DFT results

WMoN (P4/nmm, no. 129), using the VMoN cell parameters / r2SCAN+SOC / electronic DOS in a window of about ±0.2 eV centered on the Fermi energy 0.436 states/eV per atom
Mg2Cd2HgTe5 (R3m), at 3 GPa / HSE06 / calculated lowest direct bandgap 1.490 eV
PdNiAuIn (Pmmm, no. 47), (001) in-plane biaxial strain of -2% / r²SCAN / minimum optical phonon frequency ω$_{min}$ at the Γ point (imaginary modes negative) 86.53 cm-1
lanthanum dibromide (R3m, no. 160), (0001) in-plane biaxial strain of -1.2% / HSE06+D3(BJ) / minimum optical phonon frequency ω$_{min}$ at the Γ point (imaginary modes negative) 76.13 cm-1
Hg5SSeTe3 (R3m), -1% uniaxial strain along [0001] / SevenNet-l3i5 (machine-learned potential) / minimum optical phonon frequency ω$_{min}$ at the Γ point (imaginary modes negative) 12.70 cm-1
zinc blende boron phosphide (F$\bar{4}$3m, no. 216), under uniaxial strain of -3.6% in the [001] direction / PET-OMAD-S (machine-learned potential) / volume per atom 11.3 Å³/atom [experiment: unstrained BP (F-43m): volume = 11.77 Å³/atom (diffraction)]
AgLi$_{2}$LaP$_{2}$ (P$\bar{3}$m1, no. 164), under uniaxial strain of +1.5% in the [0001] direction / r²SCAN / volume per atom 18.4 Å³/atom
B2NP (P-4m2) / GFN1-xTB (tight binding) / transverse wave speed c$_{T}$ in a polycrystalline solid 7.793 km/s / Debye characteristic temperature from elastic data 1241 K
TiNbCu3Al (Amm2) / PBEsol / bulk elastic modulus 156 GPa
V$_{2}$Os (P$\bar{3}$m1, no. 164) / RPA@r2SCAN / heat of formation -0.36 eV atom⁻¹
anatase hafnium oxide, +2% uniaxial deformation along [001], cell otherwise fixed / r²SCAN / calculated lowest direct bandgap 5.321 eV [experiment: unstrained HfO2 (phase not stated): smallest direct gap = 5.9 eV]
NbTaSi$_{2}$C$_{4}$ (P3m1, no. 156), under uniaxial strain of -0.8% in the [11$\bar{2}$0] direction / PET-OMAD-S (machine-learned potential) / volume per atom 12.2 Å³/atom
PbB$_{2}$SnO$_{6}$ (R$\bar{3}$, no. 148) / r²SCAN / volume per atom 12.1 Å³/atom
HfZrTiSe$_{6}$ (P312, no. 149), under an applied pressure of 0.5 GPa / rVV10 / minimum optical phonon frequency ω$_{min}$ at the Γ point (imaginary modes negative) 57.48 cm-1
TaTiSi$_{4}$ (Amm2, no. 38) / r²SCAN / density 6.534 g/cm³ / ⟨d$_{NN}$⟩ 2.503 Å / lattice parameter a 3.577 Å / unit-cell parameter b 3.533 Å / cell length c 13.72 Å / ⟨d$_{NN}$⟩ (Ta site, 10-fold coordination) 2.706 Å
Ga$_{3}$AlP$_{2}$Bi$_{2}$ (R3m, no. 160) / LDA / heat of formation -0.10 eV atom⁻¹
BiFeB$_{2}$O$_{6}$ (R$\bar{3}$, no. 148) / PBEsol (remark: not the ground state) / Debye characteristic temperature from elastic data 488.7 K
Ti$_{2}$WNi (Fm$\bar{3}$m, no. 225) / MS-B86bl / electronic DOS in a window of about ±0.2 eV centered on the Fermi energy 0.462 states/eV per atom / mean Fermi speed 3.116 10⁵ m/s
Mn2SnS4 (Cmmm), +0.75% shear strain between [010] and [100] / r²SCAN / largest on-site spin moment 4.428 Bohr magnetons / strain energy per atom 0.138 meV/atom / shear stress component 0.293 GPa
orthorhombic germanium selenide, -1.5% (001) biaxial strain, out-of-plane dimension fixed / HSE06 / calculated E$_{g}$ 1.31 eV [experiment: unstrained GeSe (orthorhombic, Pnma): band gap = 1.16 eV]
Ge$_{2}$TeSe$_{4}$S$_{2}$ (C2, no. 5) / rVV10 / volume per atom 24.6 Å³/atom
LiAlI4 (I-4), -1.5% biaxial strain in the (100) plane / r²SCAN / volume per atom 40.7 Å³/atom
Cr$_{6}$ZnSi (P4/mmm, no. 123) / PBEsol+DMFT / maximum PM-phase persistent d-shell moment 1.274 Bohr magnetons / maximum equal-time d-shell moment 2.463 Bohr magnetons / quasi-particle mass in units of the bare band mass 2.381
Cs$_{2}$KLuCl$_{6}$ (Fm$\bar{3}$m, no. 225) / HSE06 (remark: doubtful: it includes the strain energy of another functional's geometry) / heat of formation -2.29 eV atom⁻¹